Calculated properties

Within HSE06, CuPt-ordered GaP₀.₅As₀.₅ is found to have a theoretical largest gap near EF of 1.907 eV and a theoretical HOMO-LUMO gap of 1.907 eV. Experimentally, GaP0.5As0.5 (alloy, F-43m) has a band gap of 2.0 eV (300 K).
Within r2SCAN, a neutral O vacancy (site 1 of 4) in Mg5ZnO6 (space group P-6m2) (36-atom cell) is found to have a theoretical largest gap near EF of 1.678 eV and a theoretical HOMO-LUMO gap of 1.127 eV.
Within PBEsol, a neutral missing In atom (next to 3 As and 1 Sb) in ordered In₀.₄Al₀.₆As₀.₈Sb₀.₂ (space group R3m) (supercell size: 30 atoms) is found to have a theoretical largest gap near EF of 0.224 eV and a theoretical HOMO-LUMO gap of 0.000 eV.
Within r2SCAN+D3(BJ)-ATM, C1 Cs1 N1 S1 (space group Pnma) is found to have a theoretical largest gap near EF of 4.735 eV and a theoretical HOMO-LUMO gap of 4.735 eV.
Within LDA, ordered Al₀.₇₅Ga₀.₂₅N (space group P3m1) is found to have a theoretical largest gap near EF of 3.302 eV and a theoretical HOMO-LUMO gap of 3.302 eV. In the lab, Al0.75Ga0.25N (alloy, wurtzite, P63mc) shows a band gap of 5.25 eV (film, 300 K, deep-UV photoluminescence).
Within HSE06, a neutral Si self-interstitial in α-silicon nitride (space group P31c) (supercell size: 28 atoms) is found to have a theoretical largest gap near EF of 2.139 eV and a theoretical HOMO-LUMO gap of 1.760 eV. As measured, undoped Si3N4 (P31c) has an optical gap of 5.6 eV (powder, diffuse reflectance edge).
Sb-site Si in paraelectric antimony sulfoiodide (1-in-8 replacement) was studied in r2SCAN+rVV10, where its theoretical largest gap near EF equals 1.168 eV and its theoretical HOMO-LUMO gap equals 1.168 eV. As measured, undoped SbSI (paraelectric orthorhombic Pnma) has a band gap of 1.89 eV (single crystal, 300 K, optical absorption spectroscopy).
Within r2SCAN, N-site O (site 3 of 4) in Ge1 N4 Si2 (space group R3m) (1-in-16 replacement) is found to have a theoretical largest gap near EF of 2.300 eV and a theoretical HOMO-LUMO gap of 0.000 eV.
Within r2SCAN, Bi substituting for S (site 4 of 5) in 15R-ZnS (space group R3m) (1 in 20) (remark: doubtful: the moment doesn't fit the electron count, so bands are partly filled on this k-mesh) is found to have a theoretical largest gap near EF of 0.845 eV and a theoretical HOMO-LUMO gap of 0.000 eV. As measured, undoped ZnS (zincblende, F-43m) has a band gap of 3.68 eV (300 K).
Within PBEsol, ordered ZnS₀.₅Te₀.₅ (space group P4̄m2) is found to have a theoretical largest gap near EF of 0.809 eV and a theoretical HOMO-LUMO gap of 0.809 eV. In experiments on ZnS0.5Te0.5 (alloy), the band gap is 2.36 eV.
Within revTPSS, ordered Ga₀.₇₅Al₀.₂₅P₀.₅As₀.₅ (space group R3m) is found to have a theoretical largest gap near EF of 1.300 eV and a theoretical HOMO-LUMO gap of 1.300 eV.
trirutile lithium hexafluorotitanate was studied in HSE06, where its theoretical largest gap near EF equals 6.787 eV and its theoretical HOMO-LUMO gap equals 6.787 eV.
P substituting for Se in trigonal Se (space group P3221) (11.1% P) was studied in r2SCAN+D3(BJ), where its theoretical largest gap near EF equals 0.593 eV and its theoretical HOMO-LUMO gap equals 0.000 eV. In experiments on undoped Se (hexagonal selenium, P3121), the band gap is 1.8 eV (quoted experimental value).
Within HSEsol, ThCl4 (space group I41/amd) is found to have a theoretical largest gap near EF of 5.309 eV and a theoretical HOMO-LUMO gap of 5.309 eV.
A neutral missing O atom (next to 1 P) in As1 O8 P1 Sc2 (space group I4̄m2) (supercell size: 36 atoms) was studied in PBE, where its theoretical largest gap near EF equals 2.236 eV and its theoretical HOMO-LUMO gap equals 2.236 eV.
Within PBEsol, cuprous chromite (space group C2/m) is found to have a theoretical largest gap near EF of 1.168 eV and a theoretical HOMO-LUMO gap of 1.168 eV. In the lab, CuCrO2 (R-3m) shows a band gap of 3.2 eV.